According to DFT-HSE06, LaScO3 [Imma, orthorhombic] has a theoretical band-gap energy of 5.61 eV. In the lab, LaScO3 (Pnma) shows a band gap of 6.0 eV (onset of optical conductivity).
According to DFT-PBEsol, Mo2AlNi [Cmmm, orthorhombic] has a theoretical band-gap energy of 0.00 eV.
According to DFT (LDA), RhNi2Zn3 [P4/mmm, tetragonal] has a theoretical band-gap energy of 0.00 eV.
At the SG4 level, AuAlS2 [R-3m, rhombohedral] shows a theoretical band-gap energy of 1.42 eV.
According to DFT-r2SCAN, RbTlI2O6 [Pm] has a theoretical band-gap energy of 3.02 eV.
According to r2SCAN+SOC, ZrPt5Sb [P4/mmm, tetragonal] has a theoretical band-gap energy of 0.00 eV.
At the DFT-HSE06 level, Ga2NAs [P3m1, trigonal] ((0001) plane strained biaxially by +1%, remaining dimensions unchanged) shows a theoretical band-gap energy of 0.00 eV.
At the HLE16 level, CaZrN2 [R-3m, rhombohedral] (under 1.5 GPa pressure) shows a theoretical band-gap energy of 0.95 eV.
At the rMS-RPBEl level, CaPb3F8 [Pm-3m, cubic] shows a theoretical band-gap energy of 4.93 eV.
According to DFT-HSE06, Mg3Zn2S5 [C2/m] has a theoretical band-gap energy of 2.22 eV.
At the WC level, Nb4Mo3Ru [Pmmm] shows a theoretical band-gap energy of 0.00 eV.
At the DFT-r2SCAN level, NaLi2V3O6 [Cm] (on the lattice of NaLi2Nb3O6) shows a theoretical band-gap energy of 0.30 eV.